[PBE] Bi-IV: density = 10.68 g/cc, mean NN distance = 3.333 Å, unit-cell edge length a = 11.40 Å, lattice constant b = 6.844 Å, length of lattice vector c = 6.668 Å, minimum pair distance r_min around Bi sites = 3.307 Å [experimental value: Bi (Cmce): a = 4.53, c = 4.87 Å (film, 1 layer, 295 K, STM, on the paper's own axes); Bi (phase not stated): density 9.8 g/cm³ (solid phase)]
[rev-vdW-DF2] SnPb3Se2Te2 [Pm]: density = 7.497 g/cc, mean NN distance = 3.040 Å, unit-cell edge length a = 4.547 Å, lattice constant b = 4.460 Å, length of lattice vector c = 12.60 Å, ∠(a, c) of the conventional cell = 90.55 degrees
[PBEsol] GaSb [Pa-3]: density = 6.118 g/cc, mean NN distance = 2.642 Å, unit-cell edge length a = 7.464 Å, minimum pair distance r_min around Ga sites = 2.642 Å [experimental value: GaSb (zincblende, F-43m): density 5.614 g/cm³]
[LDA] La2Ag4ZnPb [R-3m]: density = 9.482 g/cc, mean NN distance = 2.897 Å, unit-cell edge length a = 4.964 Å, length of lattice vector c = 24.18 Å, Pb-site bond length averaged over the 2 nearest neighbours = 3.136 Å
[PBEsol] AgIn2Sn [R3m]: density = 7.646 g/cc, mean NN distance = 2.879 Å, unit-cell edge length a = 4.544 Å, length of lattice vector c = 33.25 Å, average first-shell bond length around the In site = 3.544 Å
[PBE] MnCdSn2O6 [R3]: density = 6.404 g/cc, mean NN distance = 2.104 Å, unit-cell edge length a = 5.497 Å, length of lattice vector c = 14.89 Å, Mn-site bond length averaged over the 6 nearest neighbours = 2.243 Å
[PBE+D3(BJ)] TaTe2 [P63/mmc]: density = 9.355 g/cc, mean NN distance = 2.789 Å, unit-cell edge length a = 3.626 Å, length of lattice vector c = 13.60 Å, Te-site bond length averaged over the 3 nearest neighbours = 2.789 Å [experimental value: TaTe2 (phase not stated): density 9.4 g/cm³ (monoclinic)]
[PBE] Hg8Te3Se2S3 [P4mm]: density = 6.437 g/cc, mean NN distance = 2.736 Å, unit-cell edge length a = 3.843 Å, length of lattice vector c = 39.15 Å, average first-shell bond length around the Hg site = 3.824 Å
[PBE] vacancy-ordered double perovskite Cs2HfCl6: density = 3.517 g/cc, mean NN distance = 2.766 Å, unit-cell edge length a = 10.74 Å, Hf-site bond length averaged over the 6 nearest neighbours = 2.469 Å [experimental value: density 3.9 g/cm³ (single crystal), a = 10.395 Å (K2PtCl6 type)]
[PBE] InAl3B2N6 [P3m1]: density = 4.194 g/cc, mean NN distance = 1.756 Å, unit-cell edge length a = 3.038 Å, length of lattice vector c = 14.93 Å, In-site bond length averaged over the 4 nearest neighbours = 2.088 Å
[PBEsol] Ba3Al2SnO8 [Cm]: density = 6.212 g/cc, mean NN distance = 2.038 Å, unit-cell edge length a = 14.10 Å, lattice constant b = 3.902 Å, length of lattice vector c = 7.210 Å, ∠(a, c) of the conventional cell = 106.2 degrees
[PBEsol] YSc2GaN4 [P1]: density = 5.345 g/cc, mean NN distance = 2.131 Å, unit-cell edge length a = 5.563 Å, lattice constant b = 6.408 Å, length of lattice vector c = 6.445 Å, average first-shell bond length around the Ga site = 2.143 Å
[PBE] LaAlO3 [I4/mcm]: density = 6.402 g/cc, mean NN distance = 2.040 Å, unit-cell edge length a = 5.382 Å, length of lattice vector c = 7.661 Å, La-site bond length averaged over the 8 nearest neighbours = 2.612 Å [experimental value: LaAlO3 (pseudocubic perovskite, R-3c): density 6.51 g/cm³ (single crystal, 298 K)]
[LDA] K2TiCl6 [Fm-3m]: density = 2.692 g/cc, mean NN distance = 2.540 Å, unit-cell edge length a = 9.419 Å, Ti-site bond length averaged over the 6 nearest neighbours = 2.314 Å [experimental value: density 2.4 g/cm³ (298 K), a = 9.78 Å (cubic)]
[r2SCAN] AlBAs2 [P3m1]: density = 4.277 g/cc, mean NN distance = 2.201 Å, unit-cell edge length a = 3.677 Å, length of lattice vector c = 18.67 Å
[PBE+D3(BJ)] In2SeS [P3m1], P3m1 order with 33% unlike pairs: density = 5.066 g/cc, mean NN distance = 2.598 Å, unit-cell edge length a = 3.956 Å, length of lattice vector c = 32.96 Å
[PBE] WTiV2Se8 [C2/m]: density = 6.557 g/cc, mean NN distance = 2.512 Å, unit-cell edge length a = 12.73 Å, lattice constant b = 6.897 Å, length of lattice vector c = 5.569 Å, ∠(a, c) of the conventional cell = 90.43 degrees
[r2SCAN] ThSi [P63/mmc], started as wurtzite: density = 6.377 g/cc, mean NN distance = 2.939 Å, unit-cell edge length a = 5.091 Å, length of lattice vector c = 6.034 Å, minimum pair distance r_min around Th sites = 2.939 Å [experimental value: ThSi (orthorhombic, Pnma): density 9.03 g/cm³ (theoretical density)]
[PBE] Hg6SSe5 [Cm]: density = 7.470 g/cc, mean NN distance = 2.676 Å, unit-cell edge length a = 16.29 Å, lattice constant b = 4.403 Å, length of lattice vector c = 10.49 Å, ∠(a, c) of the conventional cell = 105.5 degrees
[PBE] Ni3Os [I4/mmm]: density = 13.04 g/cc, mean NN distance = 2.543 Å, unit-cell edge length a = 3.596 Å, length of lattice vector c = 7.212 Å, Os-site bond length averaged over the 12 nearest neighbours = 2.545 Å
[PBEsol] Zn4Te3O [Cm]: density = 5.647 g/cc, mean NN distance = 2.295 Å, unit-cell edge length a = 13.72 Å, lattice constant b = 4.168 Å, length of lattice vector c = 7.618 Å, ∠(a, c) of the conventional cell = 116.9 degrees
[PBE] AgCo2Ni [Pmm2]: density = 9.279 g/cc, mean NN distance = 2.514 Å, unit-cell edge length a = 2.616 Å, lattice constant b = 4.270 Å, length of lattice vector c = 4.557 Å, Ag-site bond length averaged over the 12 nearest neighbours = 2.642 Å
[PBEsol] AuCuInBi [P3m1]: density = 11.34 g/cc, mean NN distance = 2.678 Å, unit-cell edge length a = 4.327 Å, length of lattice vector c = 5.277 Å, In-site bond length averaged over the 6 nearest neighbours = 2.811 Å
[PBEsol] SbGaP2 [P3m1]: density = 4.400 g/cc, mean NN distance = 2.447 Å, unit-cell edge length a = 3.810 Å, length of lattice vector c = 15.22 Å, Sb-site bond length averaged over the 4 nearest neighbours = 2.714 Å
[r2SCAN] HfZrSi2Se8 [C222]: density = 5.013 g/cc, mean NN distance = 2.481 Å, unit-cell edge length a = 7.137 Å, lattice constant b = 12.45 Å, length of lattice vector c = 7.137 Å, Si-site bond length averaged over the 6 nearest neighbours = 2.503 Å
[PBEsol] PdAuIn8 [C222]: density = 8.569 g/cc, mean NN distance = 2.772 Å, unit-cell edge length a = 6.251 Å, lattice constant b = 12.07 Å, length of lattice vector c = 6.276 Å, In-site bond length averaged over the 4 nearest neighbours = 2.939 Å
[PBEsol] Pb3Sc2O5F2 [I4/mmm]: density = 7.762 g/cc, mean NN distance = 2.211 Å, unit-cell edge length a = 4.088 Å, length of lattice vector c = 21.24 Å, Sc-site bond length averaged over the 6 nearest neighbours = 2.069 Å
[PBE] InGaSbAs [P3m1]: density = 5.304 g/cc, mean NN distance = 2.595 Å, unit-cell edge length a = 4.373 Å, length of lattice vector c = 7.206 Å, Sb-site bond length averaged over the 4 nearest neighbours = 2.733 Å
[PBEsol] Ba2LaPaO6 [Fm-3m]: density = 6.788 g/cc, mean NN distance = 2.377 Å, unit-cell edge length a = 8.982 Å, La-site bond length averaged over the 6 nearest neighbours = 2.336 Å
[PBEsol] Pb3SiO8 [C2/m]: density = 8.786 g/cc, mean NN distance = 1.944 Å, unit-cell edge length a = 9.334 Å, lattice constant b = 6.448 Å, length of lattice vector c = 4.884 Å, ∠(a, c) of the conventional cell = 90.10 degrees
[PBEsol] body-centered cubic Ti: density = 4.819 g/cc, mean NN distance = 2.777 Å, unit-cell edge length a = 3.207 Å, Ti-site bond length averaged over the 8 nearest neighbours = 2.777 Å [experimental value: density 4.35 g/cm³ (β, high-temperature phase, first solid formed on freezing), a = 3.307 Å (β (bcc), above 900 °C)]
[PBEsol] Al2O3 [P3121]: density = 2.769 g/cc, mean NN distance = 1.736 Å, unit-cell edge length a = 5.066 Å, length of lattice vector c = 8.254 Å, Al-site bond length averaged over the 3 nearest neighbours = 1.765 Å [experimental value: Al2O3 (phase not stated): density 3.98 g/cm³]